With PBE, we obtain for AgAlSn2O6 in P4/mmm a density of 6.067 g/cm³, a mean distance to the nearest neighbour of 2.150 Å, a lattice constant a of 3.982 Å, a lattice constant c of 8.082 Å and a mean distance from the Sn site to its 6 nearest neighbours of 2.030 Å. Calculations on AlMo₄CP₂ in No. 164 with PBE yield a density of 7.123 g/cm³, a mean distance to the nearest neighbour of 2.348 Å, a lattice constant a of 3.113 Å, a lattice constant c of 13.47 Å and a mean distance from the Al site to its 6 nearest neighbours of 2.822 Å. With PBEsol, we obtain for simple cubic Sn a density of 7.121 g/cm³, a mean distance to the nearest neighbour of 3.025 Å, a lattice constant a of 3.025 Å and a mean distance from the Sn site to its 6 nearest neighbours of 3.025 Å. Experiment gives Sn (white tin, I41/amd) a density of 7.3 g/cm³ (293 K). Calculations on NbTaGa₂O₈ in No. 119 with LDA yield a density of 6.927 g/cm³, a mean distance to the nearest neighbour of 1.832 Å, a lattice constant a of 6.391 Å, a lattice constant c of 6.354 Å and a mean distance from the Ga site to its 4 nearest neighbours of 1.797 Å. Calculations on ZrGeO₄ in No. 113 with PBEsol yield a density of 5.703 g/cm³, a mean distance to the nearest neighbour of 1.936 Å, a lattice constant a of 4.631 Å, a lattice constant c of 6.188 Å and a mean distance from the Zr site to its 6 nearest neighbours of 2.086 Å. With PBE+D3(BJ), we obtain for PbSiBr₆ in No. 5 a density of 4.536 g/cm³, a mean distance to the nearest neighbour of 2.499 Å, a lattice constant a of 7.006 Å, a lattice constant b of 12.41 Å, a lattice constant c of 6.482 Å and a β of the conventional cell of 111.7 °. With PBE, we obtain for RuCo₃Si₄ in No. 146 a density of 7.002 g/cm³, a mean distance to the nearest neighbour of 2.324 Å, a lattice constant a of 6.382 Å, a lattice constant c of 7.871 Å and a mean distance from the Ru site to its 13 nearest neighbours of 2.612 Å. With PBEsol, we obtain for ZnCuO₂ in No. 160 a density of 5.814 g/cm³, a mean distance to the nearest neighbour of 1.939 Å, a lattice constant a of 3.188 Å, a lattice constant c of 15.67 Å and a mean distance from the Cu site to its 4 nearest neighbours of 1.951 Å. With PBEsol, we obtain for Al₁₂Ta in No. 204 a density of 3.799 g/cm³, a mean distance to the nearest neighbour of 2.756 Å, a lattice constant a of 7.613 Å and a mean distance from the Ta site to its 12 nearest neighbours of 2.756 Å. Calculations on SO₂ in No. 92 with PBE yield a density of 1.473 g/cm³, a mean distance to the nearest neighbour of 1.454 Å, a lattice constant a of 6.159 Å and a mean distance from the S site to its 2 nearest neighbours of 1.454 Å. Measurements on SO2 (phase not stated) find a density of 1.928 g/cm³ (82 K). With PBE, we obtain for Ni2PI in Pmn21 a density of 6.126 g/cm³, a mean distance to the nearest neighbour of 2.309 Å, a lattice constant a of 3.485 Å, a lattice constant b of 6.846 Å, a lattice constant c of 6.255 Å and a mean distance from the Ni site to its 4 nearest neighbours of 2.328 Å. With PBEsol, we obtain for CuO in No. 131 a density of 6.166 g/cm³, a mean distance to the nearest neighbour of 1.930 Å, a lattice constant a of 2.898 Å, a lattice constant c of 5.101 Å and a mean distance from the Cu site to its 4 nearest neighbours of 1.930 Å. Measurements on CuO (C2/c) find a density of 6.569 g/cm³ (298 K). With PBEsol, we obtain for GePbC in P3m1 a density of 8.323 g/cm³, a mean distance to the nearest neighbour of 2.168 Å, a lattice constant a of 3.405 Å, a lattice constant c of 11.59 Å and a mean distance from the Pb site to its 4 nearest neighbours of 2.761 Å. Calculations on rock-salt CdS in Fm-3m with PBE yield a density of 5.753 g/cm³, a mean distance to the nearest neighbour of 2.752 Å, a lattice constant a of 5.505 Å and a mean distance from the Cd site to its 6 nearest neighbours of 2.752 Å. In the lab, it shows a = 5.464 Å (powder). In the lab, CdS (greenockite, hexagonal, P63mc) shows a density of 4.82 g/cm³. Calculations on ZrSSe in P3m1 with PBE+D3(BJ) yield a density of 4.803 g/cm³, a mean distance to the nearest neighbour of 2.618 Å, a lattice constant a of 3.684 Å, a lattice constant c of 11.90 Å and a mean distance from the Zr site to its 6 nearest neighbours of 2.618 Å. Calculations on MnTiSe2Br2 in Pmm2 with rev-vdW-DF2 yield a density of 4.908 g/cm³, a mean distance to the nearest neighbour of 2.564 Å, a lattice constant a of 3.618 Å, a lattice constant b of 5.164 Å, a lattice constant c of 7.615 Å and a mean distance from the Se site to its first shell of neighbours of 2.576 Å. With r2SCAN, we obtain for Hf3Cu4As2 in P-62m a density of 11.33 g/cm³, a mean distance to the nearest neighbour of 2.519 Å, a lattice constant a of 6.319 Å, a lattice constant c of 3.982 Å and a mean distance from the As site to its 9 nearest neighbours of 2.659 Å. With r2SCAN, we obtain for Hf₃CN₂ in No. 12 a density of 13.49 g/cm³, a mean distance to the nearest neighbour of 2.254 Å, a lattice constant a of 10.19 Å, a lattice constant b of 4.543 Å, a lattice constant c of 6.451 Å and a β of the conventional cell of 108.3 °. With PBE, we obtain for Al₄P₃N in No. 215 a density of 2.518 g/cm³, a mean distance to the nearest neighbour of 2.138 Å, a lattice constant a of 5.213 Å and a mean distance from the Al site to its first shell of neighbours of 2.009 Å. With r2SCAN, we obtain for AlNb₂C MAX phase in No. 194 a density of 6.427 g/cm³, a mean distance to the nearest neighbour of 2.354 Å, a lattice constant a of 3.102 Å, a lattice constant c of 13.94 Å and a mean distance from the Nb site to its 3 nearest neighbours of 2.184 Å. Experiment gives it a density of 6.34 g/cm³ (polycrystal) and a = 3.1, c = 13.8 Å (MAX phase). Calculations on AuInSn in Cm with PBEsol yield a density of 10.21 g/cm³, a mean distance to the nearest neighbour of 2.793 Å, a lattice constant a of 6.339 Å, a lattice constant b of 3.643 Å, a lattice constant c of 6.066 Å and a β of the conventional cell of 90.09 °. Calculations on Bi2TaSbO8 in Cmmm with r2SCAN yield a density of 8.244 g/cm³ and a mean distance to the nearest neighbour of 2.033 Å. With PBEsol, we obtain for MnCo₃ in No. 221 (-0.5% biaxial strain in the (001) plane) (remark: doubtful) a density of 9.632 g/cm³, a mean distance to the nearest neighbour of 2.410 Å, a shortest distance from Mn to its first shell of neighbours of 2.410 Å, a longest distance from Mn to its first shell of neighbours of 2.421 Å and a strain normal to the (001) plane of 0.466 %. Calculations on TaF₅ in No. 87 with PBE+D3(BJ) yield a density of 5.029 g/cm³, a mean distance to the nearest neighbour of 1.907 Å, a lattice constant c of 4.077 Å and a mean distance from the Ta site to its 6 nearest neighbours of 1.933 Å. When TaF5 (monoclinic, C2/m) is measured, the density is 5 g/cm³ (298 K). With PBEsol, we obtain for pyrite-type PdSb₂ (-3% uniaxial strain along [110]) a density of 8.668 g/cm³, a mean distance to the nearest neighbour of 2.657 Å, a shortest distance from Pd to its first shell of neighbours of 2.643 Å, a longest distance from Pd to its first shell of neighbours of 2.699 Å and a mean transverse strain of 1.231 %. When unstrained PdSb2 (pyrite, Pa-3) is measured, the density is 8.625 g/cm³ (298 K). Calculations on Pd3Cd3As2 in Pm with PBEsol yield a density of 9.175 g/cm³, a mean distance to the nearest neighbour of 2.593 Å, a lattice constant a of 5.734 Å, a lattice constant b of 3.804 Å, a lattice constant c of 7.111 Å and a β of the conventional cell of 109.8 °. With PBE, we obtain for MgSnO2 in Ama2 a density of 4.595 g/cm³, a mean distance to the nearest neighbour of 2.034 Å, a lattice constant a of 7.027 Å, a lattice constant b of 7.365 Å, a lattice constant c of 9.777 Å and a mean distance from the Sn site to its 4 nearest neighbours of 2.286 Å. With PBEsol, we obtain for B1 ScN a density of 4.401 g/cm³, a mean distance to the nearest neighbour of 2.232 Å, a lattice constant a of 4.465 Å and a mean distance from the Sc site to its 6 nearest neighbours of 2.232 Å. Measurements on ScN (Fm-3m) find a density of 4.21 g/cm³ (cubic, theoretical density) and a = 4.501 Å (rock-salt, relaxed). With PBE, we obtain for Ni₅Pd₂ in No. 71 a density of 9.775 g/cm³, a mean distance to the nearest neighbour of 2.503 Å, a lattice constant a of 2.633 Å, a lattice constant b of 3.550 Å, a lattice constant c of 18.40 Å and a mean distance from the Pd site to its 12 nearest neighbours of 2.628 Å. With PBE, we obtain for NbVC₂ in No. 123 a density of 6.785 g/cm³, a mean distance to the nearest neighbour of 2.165 Å, a lattice constant a of 3.080 Å, a lattice constant c of 4.330 Å and a mean distance from the V site to its 6 nearest neighbours of 2.174 Å. With PBE+D3(BJ), we obtain for In4Se3S in P3m1 (remark: doubtful) a density of 5.316 g/cm³ and a lattice constant c of 16.56 Å. Calculations on stannite SnMnCu₂S₄ in No. 121 with PBEsol yield a density of 4.541 g/cm³, a mean distance to the nearest neighbour of 2.306 Å, a lattice constant a of 5.418 Å, a lattice constant c of 10.69 Å and a mean distance from the S site to its 4 nearest neighbours of 2.338 Å. In the lab, it shows a density of 4.343 g/cm³ (tetragonal, X-ray density) and a = 5.548, c = 10.844 Å (single crystal, 293 K, single-crystal X-ray diffraction).